Computed values

RPBE//rev-vdW-DF2 run on rutile PdO2 (remark: not checked against measurements; counts from a falsely ferromagnetic state of an element; has imaginary modes; open d shells are described poorly without a U) finished: ΔHf = -0.11 eV/atom
RPBE//rev-vdW-DF2 run on ZrBr (R-3m) (remark: not checked against measurements) finished: ΔHf (from solid Zr and Br₂ gas) = -0.96 eV/atom
rev-vdW-DF2 run on B13C2 (R-3m) (remark: not checked against measurements) finished: ΔHf = -0.08 eV/atom
RPA@PBEsol//rev-vdW-DF2 run on D022 Al3Ta (remark: not checked against measurements) finished: ΔHf = -0.35 eV/atom [experiment: formation enthalpy -95.3 kJ/mol (298 K, Knudsen effusion mass spectrometry)]
RPBE//rev-vdW-DF2 run on tetragonal Ni12P5 (remark: not checked against measurements; has imaginary modes) finished: ΔHf (from solid Ni and black phosphorus) = -0.46 eV/atom
RPBE//rev-vdW-DF2 run on gamma-CuBr (remark: not checked against measurements) finished: ΔHf (from solid Cu and Br₂ gas) = -0.23 eV/atom
RPBE//rev-vdW-DF2 run on 3R-ZrCl2 (remark: not checked against measurements) finished: ΔHf = -1.55 eV/atom [experiment: ZrCl2 (phase not stated): formation enthalpy -120 kcal/mol (single crystal, 298.15 K)]
optB88-vdW//rev-vdW-DF2 run on Zr3P (P42/n) (remark: not checked against measurements) finished: ΔHf (from solid Zr and black phosphorus) = -0.88 eV/atom
PBEsol on r²SCAN geometries run on Ta2N (P-31m) finished: ΔHf = -1.06 eV/atom [experiment: formation enthalpy -270.7 kJ/mol (298.15 K, combustion bomb calorimetry)]
rev-vdW-DF2 run on β-Si3N4 (remark: not checked against measurements; has imaginary modes) finished: ΔHf = -1.19 eV/atom [experiment: formation enthalpy -828 kJ/mol, or -1.226 eV/atom (powder, 298.15 K, fluorine combustion calorimetry)]
r²SCAN+rVV10//rev-vdW-DF2 run on τ-Co23B6 (remark: not checked against measurements; a lower electronic state may exist) finished: ΔHf = -0.11 eV/atom
r²SCAN+rVV10//rev-vdW-DF2 run on cubic V3Si finished: ΔHf = -0.52 eV/atom [experiment: formation enthalpy -154.9 kJ/mol (cubic)]